In5S5Br (Pmn21): calculated and measured properties

Volume: calculated: r²SCAN+rVV10 24.22 Å³/atom; DFT (r2SCAN) 24.86 Å³/atom | measured: 23.90 Å³/atom (diffraction)